Simulation summary

Q: What does PBE give for Rb8Se3S (space group Pm-3m)?
A: The incompressibility is 14 GPa.

Q: What does SevenNet-0 (machine-learned potential) give for FeCoNi (space group No. 107) (remark: doubtful: it relaxed to a cell whose proportions differ from the given one's by over 8%)?
A: The incompressibility is 57 GPa.
Experiment gives FeCoNi (alloy, Fm-3m) a bulk modulus of 177 GPa (from single-crystal sound velocities).